Simulation summary

Compound; Space group; Case; Functional; Remark; Result; measured
Cr2MgO4; Cmcm; -; rVV10; in its own antiferromagnetic order; magnetization M 0.00 μ_B/atom; -
GdB6; Pm-3m; -; rVV10; -; unit cell dimension a 4.116 angstrom; a = 4.13 Å (CaB6 type (D21))
CsCl-type CsBr; Pm-3m; -; B3LYP; -; mean atomic volume 44.2 Å3/atom; -
D019 InSc3; -; -; LAK; -; magnetization M 0.46 μ_B/atom; saturation moment per atom = 0.0413 μB
Pb4B2O10S; P21/c; -; revTPSS; -; mean atomic volume 14.9 Å3/atom; volume = 14.55 Å³/atom (294 K, diffraction)
Pb2KCl5; P21/c; -; revPBE; -; "shear modulus of a randomly oriented polycrystal 4.21 GPa; orientation-averaged Young's modulus 10.6 GPa; isotropic Poisson's ratio 0.261; elastic stiffness constant C11 6.1 GPa; elastic stiffness constant C12 3.8 GPa; elastic stiffness constant C13 6.4 GPa"; shear modulus = 14.3 GPa (G66, approximate), Young's modulus = 24.9 GPa (E2, approximate)
1T-ZrS2; -; structure from r2SCAN with the rVV10 vdW correction; CAM-B3LYP; -; calculated band gap 4.34 eV; band gap = 1.68 eV (1T)
SrB6; Pm-3m; -; r2SCAN; -; unit cell dimension a 4.187 angstrom; a = 4.2 Å (CaB6 type (D21))